DFT results

With DFT (r2SCAN), we obtain for Ga7P4As2Sb (R3m) a calculated largest energy gap near the Fermi level of 0.213 eV and a calculated highest occupied to lowest unoccupied eigenvalue gap of 0.213 eV.
Calculations on BeAg2GeS4 (I-4) with DFT (r2SCAN) yield a calculated largest energy gap near the Fermi level of 1.964 eV and a calculated highest occupied to lowest unoccupied eigenvalue gap of 1.964 eV.
Calculations on substitutional lithium on the magnesium site in MgZnSiO4 (Pmc2_1) (1/4 substitution) with r2SCAN+D4 yield a calculated largest energy gap near the Fermi level of 4.115 eV and a calculated highest occupied to lowest unoccupied eigenvalue gap of 0.035 eV.
With r2SCANh, we obtain for BiRhF6 (R-3) a calculated largest energy gap near the Fermi level of 3.193 eV and a calculated highest occupied to lowest unoccupied eigenvalue gap of 3.193 eV.
With DFT (LDA), we obtain for manganese(II) selenide (I-4m2) a calculated largest energy gap near the Fermi level of 1.512 eV and a calculated highest occupied to lowest unoccupied eigenvalue gap of 1.512 eV. Measurements on MnSe (NaCl type, Fm-3m) find a band gap of 2.5 eV.
With HSE12, we obtain for europium hydride bromide (P4/nmm) a calculated largest energy gap near the Fermi level of 2.845 eV, a calculated highest occupied to lowest unoccupied eigenvalue gap of 2.845 eV and a maximum atom-resolved spin moment of 6.841 μB.
Calculations on InAl3AsSb3 (Pm) with DD-PBE0+SOC yield a calculated largest energy gap near the Fermi level of 0.509 eV and a calculated highest occupied to lowest unoccupied eigenvalue gap of 0.509 eV.
Calculations on substitutional sulfur on the oxygen site (site 3 of 3) in CsNbP2O8 (C2/m) (1/24 substitution) with DFT-PBEsol yield a calculated largest energy gap near the Fermi level of 2.210 eV and a calculated highest occupied to lowest unoccupied eigenvalue gap of 2.210 eV.
With GAM, we obtain for CdZnGeO4 (Cm) a calculated largest energy gap near the Fermi level of 0.898 eV and a calculated highest occupied to lowest unoccupied eigenvalue gap of 0.898 eV.
Calculations on lanthanum lutetium oxide (P6_3/mmc) with DSH yield a calculated largest energy gap near the Fermi level of 5.862 eV and a calculated highest occupied to lowest unoccupied eigenvalue gap of 5.862 eV. Experiment gives LaLuO3 (Pnma) an optical gap of 5.6 eV (at an unstated temperature, on a single crystal).
Calculations on Ge8S3Te5 (Pm) with hybrid DFT (HSE06) yield a calculated largest energy gap near the Fermi level of 0.250 eV and a calculated highest occupied to lowest unoccupied eigenvalue gap of 0.250 eV.
Calculations on the neutral hydrogen interstitial in Pb3CdSSe3 (P1) (32-site supercell) with hybrid DFT (HSE06) yield a calculated largest energy gap near the Fermi level of 1.140 eV and a calculated highest occupied to lowest unoccupied eigenvalue gap of 0.000 eV.
Calculations on Ga substituting for Ge in SrGeP2O8 (C2/m) (1 in 4) with r2SCAN+rVV10+SOC yield a calculated largest energy gap near the Fermi level of 5.194 eV and a calculated highest occupied to lowest unoccupied eigenvalue gap of 0.000 eV.
With hybrid DFT (HSE06), we obtain for substitutional chromium on the tungsten site in 2H-tungsten telluride (1/8 substitution) a calculated largest energy gap near the Fermi level of 0.933 eV and a calculated highest occupied to lowest unoccupied eigenvalue gap of 0.933 eV. When WTe2 (1T', 6-layer polytype) is measured, the band gap is 0.06 eV (quantum spin Hall monolayer on bilayer graphene/6H-SiC, scanning tunneling spectroscopy).
Calculations on Cs2PbO2 (P-1) with hybrid DFT (HSE06) yield a calculated largest energy gap near the Fermi level of 2.684 eV and a calculated highest occupied to lowest unoccupied eigenvalue gap of 2.684 eV.
With hybrid DFT (HSE06), we obtain for substitutional tungsten on the copper site in 3R β-CuCNS (R3m) (1/8 substitution) (remark: doubtful) a calculated largest energy gap near the Fermi level of 0.860 eV. Measurements on undoped CuCNS (beta, hexagonal (rhombohedral), R3m) find a band gap of 3.6 eV (powder, UV-visible absorption).
Calculations on substitutional tin on the germanium site in Ba2GeP2 (P2_1/c) (1/8 substitution) with evGW0@r2SCAN yield a calculated largest energy gap near the Fermi level of 1.171 eV and a calculated highest occupied to lowest unoccupied eigenvalue gap of 1.171 eV.
With DD-r2SCANH, we obtain for Rb3Mn2Br7 (I4/mmm) (remark: not the ground state) a calculated largest energy gap near the Fermi level of 4.511 eV, a calculated highest occupied to lowest unoccupied eigenvalue gap of 4.511 eV and a maximum atom-resolved spin moment of 4.627 μB.
With GW (G0W0@PBEsol), we obtain for barium indate (C2/m) a calculated largest energy gap near the Fermi level of 2.939 eV and a calculated highest occupied to lowest unoccupied eigenvalue gap of 2.939 eV. In the lab, Ba2In2O5 (Ima2) shows an optical gap of 2.94 eV (at an unstated temperature, by diffuse reflectance spectroscopy, on a polycrystal).
Calculations on substitutional iodine on the tellurium site in beryllium telluride (P4_2/mnm) (1/16 substitution) with DFT-PBEsol yield a calculated largest energy gap near the Fermi level of 1.841 eV and a calculated highest occupied to lowest unoccupied eigenvalue gap of 0.000 eV. As measured, undoped BeTe (zincblende, F-43m) has a band gap of 2.7 eV.
Calculations on substitutional nickel on the zirconium site in zircon (ZrSiO4) (1/6 substitution) with DFT (r2SCAN) yield a calculated largest energy gap near the Fermi level of 2.528 eV and a calculated highest occupied to lowest unoccupied eigenvalue gap of 0.000 eV. When undoped ZrSiO4 (body-centred tetragonal, I41/amd) is measured, the band gap is 6.5 eV (approximate).
Calculations on Al3B3P4As2 (Cm) with DD-RSH-CAM+SOC yield a calculated largest energy gap near the Fermi level of 1.220 eV and a calculated highest occupied to lowest unoccupied eigenvalue gap of 1.220 eV.
With hybrid DFT (HSE06), we obtain for substitutional molybdenum on the magnesium site in magnesium aluminum oxide (Cmcm) (1/6 substitution) a calculated largest energy gap near the Fermi level of 2.833 eV, a calculated highest occupied to lowest unoccupied eigenvalue gap of 2.703 eV, a M_tot per cell of 4 μB and a maximum atom-resolved spin moment of 2.448 μB.
Calculations on Cs2NH5 (Cm) with RS-DDH yield a calculated largest energy gap near the Fermi level of 5.248 eV and a calculated highest occupied to lowest unoccupied eigenvalue gap of 5.248 eV.
Calculations on K8Au2TeCl5 (Fmm2) (closely spaced dopants) with M11 yield a calculated largest energy gap near the Fermi level of 6.664 eV and a calculated highest occupied to lowest unoccupied eigenvalue gap of 6.664 eV.
Calculations on Ti3Si5C8 (R3m) with hybrid DFT (HSE06) yield a calculated largest energy gap near the Fermi level of 1.573 eV and a calculated highest occupied to lowest unoccupied eigenvalue gap of 1.573 eV.
Calculations on wurtzite-stannite Cu2CdSiSe4 with hybrid DFT (HSE06) yield a calculated largest energy gap near the Fermi level of 1.583 eV and a calculated highest occupied to lowest unoccupied eigenvalue gap of 1.583 eV.
Calculations on chalcopyrite zinc tin phosphide (I-42d) with PBEsol+D3(BJ) yield a calculated largest energy gap near the Fermi level of 0.759 eV and a calculated highest occupied to lowest unoccupied eigenvalue gap of 0.759 eV. When it is measured, the band gap is 1.66 eV (chalcopyrite, at Γ).
With hybrid DFT (HSE06), we obtain for substitutional arsenic on the sulfur site (6-fold site) in BaScCuS3 (Cmcm) (1/18 substitution) a calculated largest energy gap near the Fermi level of 1.460 eV and a calculated highest occupied to lowest unoccupied eigenvalue gap of 0.000 eV. In the lab, BaScCuS3 (Cmcm) shows an optical gap of 2.06 eV (at an unstated temperature, by diffuse reflectance, on a powder).
Calculations on neutral interstitial palladium in SrPdF6 (R-3) (32-site supercell) with TM yield a calculated largest energy gap near the Fermi level of 0.849 eV and a calculated highest occupied to lowest unoccupied eigenvalue gap of 0.207 eV.
With evGW@r2SCAN, we obtain for P substituting for O (site 1 of 3) in brownmillerite Sr2In2O5 (Ima2) (1 in 20) (remark: doubtful) a calculated largest energy gap near the Fermi level of 1.455 eV.
Calculations on a neutral lead vacancy in PbSnS2 (P-1) (32-site supercell) with vdW-DF-cx (remark: doubtful: the cells may differ in a second way, such as a distortion that only some of them made, so their differences needn't come from the stated change) yield a calculated largest energy gap near the Fermi level of 0.225 eV and a calculated highest occupied to lowest unoccupied eigenvalue gap of 0.225 eV. Experimentally, undoped PbSnS2 (Pnma) has an optical gap of 1.05 eV.